With HSE06, we obtain for ordered Cd0.75Zn0.25Se (P3m1, no. 156) a computed smallest direct gap of 1.688 eV.
With PBE, we obtain for PdAu2InSn (P3m1, no. 156) (on the lattice of CoAu2InSn) (remark: doubtful) a density of states within about 0.2 eV of the Fermi level of 0.330 states/eV per atom.
With PBE, we obtain for ordered AlP0.5As0.5 (P3m1, no. 156) (+1.2% shear strain between [1-100] and [0001]) a hole mass (harmonic mean over directions) of 0.336 m_e.
With PBE, we obtain for fluoroperovskite cesium calcium fluoride (+3% biaxial strain in the (001) plane, other dimensions held) a mean electron mass of 0.47 m_e.
With PBE, we obtain for TiTaNbAl9 (Fmm2, no. 42) (+1.5% shear strain between [001] and [010]) a density of states within about 0.4 eV of the Fermi level of 0.273 states/eV per atom, an energy relative to the unstrained cell of 1.119 meV/atom and a shear stress of 1.507 GPa.
Calculations on scandium oxide (Sc2O3) (R-3c, no. 167) with PBEsol (remark: without LO-TO splitting) yield a top optical phonon of 638 cm-1. Experiment gives Sc2O3 (Ia-3) a highest zone-centre phonon of 669 cm⁻¹ (powder, Raman).
Calculations on a 2D sheet of BiSbSeTe2 (+3.2% uniaxial strain in its plane, at right angles to a shortest lattice vector, other dimensions held) with RPBE+D3 yield a mean electron mass of 0.10 m_e.
Calculations on CaPbTe2 (P4/mmm, no. 123) (+2.4% biaxial strain in the (001) plane) with PET-MAD-S 1.6 (machine-learned potential) yield an energy relative to the unstrained cell of 12.19 meV/atom and a mean in-plane stress, positive in tension of 2.260 GPa.
With GFN1-xTB (tight binding), we obtain for In5Ga2P4As3 (R3m) (+3% biaxial strain in the (11-20) plane, other dimensions held) an energy relative to the unstrained cell of 19.75 meV/atom and a mean in-plane stress, positive in tension of 3.869 GPa.
Calculations on SrCaRu2O6 (I-42m, no. 121) (-2.4% biaxial strain in the (001) plane) with MACE-MPA-0 (machine-learned potential) yield an energy relative to the unstrained cell of 7.751 meV/atom and a mean in-plane stress, positive in tension of -4.463 GPa.
With PBE, we obtain for Ba3ZrTi2O9 (Cmmm, no. 65) (+1.5% uniaxial strain along [100]) an energy relative to the unstrained cell of 2.216 meV/atom and a uniaxial stress, positive in tension of 3.650 GPa.
Calculations on NiAs-type NiTe (P63/mmc) with SevenNet-0 (machine-learned potential) yield a volume of 18.5 Å³/atom. When NiTe (P63/mmc) is measured, the volume is 18.15 Å³/atom (diffraction).
With PBEsol, we obtain for La2Si2O7 (P21/m) an energy of formation of -3.26 eV/atom.
With r²SCAN+D3(BJ)-ATM, we obtain for LaLuAl2O6 (P4/mmm, no. 123) a mean electron mass of 0.52 m_e.
Calculations on C5Si7 (P3m1, no. 156) (at 1.5 GPa) with GFN1-xTB (tight binding) yield a volume of 12.7 Å³/atom.
With PBEsol, we obtain for Ru3Rh2Al5 (P4/mmm, no. 123) a lattice constant a of 2.972 Å, a lattice constant c of 14.88 Å, a density of 8.134 g/cm³, a mean distance to the nearest neighbour of 2.565 Å, a shortest distance from Rh to its first shell of neighbours of 2.595 Å and a longest distance from Rh to its first shell of neighbours of 2.595 Å.
Calculations on ZrSi5N8 (R-3m) with GFN1-xTB (tight binding) yield a computed smallest direct gap of 1.290 eV.
Calculations on Sc2AlGaO6 (Cm, no. 8) with PBEsol yield a lattice constant a of 11.75 Å, a lattice constant b of 3.051 Å, a lattice constant c of 6.354 Å, a density of 4.306 g/cm³, a mean distance to the nearest neighbour of 1.921 Å and a β of the conventional cell of 106.8 °.
With PBEsol, we obtain for lead pyrophosphate (Pb2P2O7) (P21/c, no. 14) (+4.5% biaxial strain in the (001) plane) (remark: doubtful) a mean electron mass of 1.02 m_e.
Calculations on Al3SbAs2 (P3m1) with SevenNet-0 (machine-learned potential) yield a volume of 25.5 Å³/atom.
With PBE, we obtain for TaSiC2 (P63mc, no. 186) a density of states within about 0.2 eV of the Fermi level of 0.340 states/eV per atom.
Calculations on Y6MoO12 (R-3, no. 148) with r²SCAN (remark: doubtful: it includes the strain energy of another functional's geometry) yield an energy of formation of -3.62 eV/atom.
Calculations on Cu3Au-type PdCu3 (-4.5% biaxial strain in the (001) plane, other dimensions held) with PET-MAD-S 1.6 (machine-learned potential) yield an energy relative to the unstrained cell of 57.06 meV/atom and a mean in-plane stress, positive in tension of -18.99 GPa.
Calculations on FeNi (R-3m, no. 166) with PBE yield a density of 8.347 g/cm³, a mean distance to the nearest neighbour of 2.523 Å, a lattice constant a of 2.523 Å, a lattice constant c of 12.40 Å and a mean distance from the Ni site to its 12 nearest neighbours of 2.526 Å. In the lab, FeNi (tetrataenite, P4/mmm) shows a density of 8.28 g/cm³.
With PBE, we obtain for SnGe3Si2N8 (Pm, no. 6) (+6.75% shear strain between [001] and [010]) a mean electron mass of 0.31 m_e.
With SevenNet-l3i5 (machine-learned potential), we obtain for ScInGaN3 (Cm) an energy of formation of -0.65 eV/atom.
With PBE, we obtain for Hf3SnS8 (P-4m2) a volume of 21.1 Å³/atom.
Calculations on SnWO5 (Pm, no. 6) with RPBE yield an energy of formation of -1.68 eV/atom.
Calculations on ordered Ta0.5Nb0.5S4 (P422, no. 89) with MS2 yield a density of states within about 0.2 eV of the Fermi level of 0.234 states/eV per atom.
Calculations on Ga2Al2N3As (P3m1, no. 156) (-2% uniaxial strain along [11-20]) with PBE yield a density of states within about 0.2 eV of the Fermi level of 0.177 states/eV per atom, an energy relative to the unstrained cell of 2.778 meV/atom and a uniaxial stress, positive in tension of -2.963 GPa.
With PBEsol, we obtain for TiMoN2 (P-3m1, no. 164) (on the lattice of HfMoN2) a mean distance to the nearest neighbour of 2.209 Å and a mean distance from the Ti site to its 6 nearest neighbours of 2.199 Å.
With r²SCAN, we obtain for yttrium cobaltite (YCoO3) (Pnma, no. 62) a net moment of 0.00 μB/atom.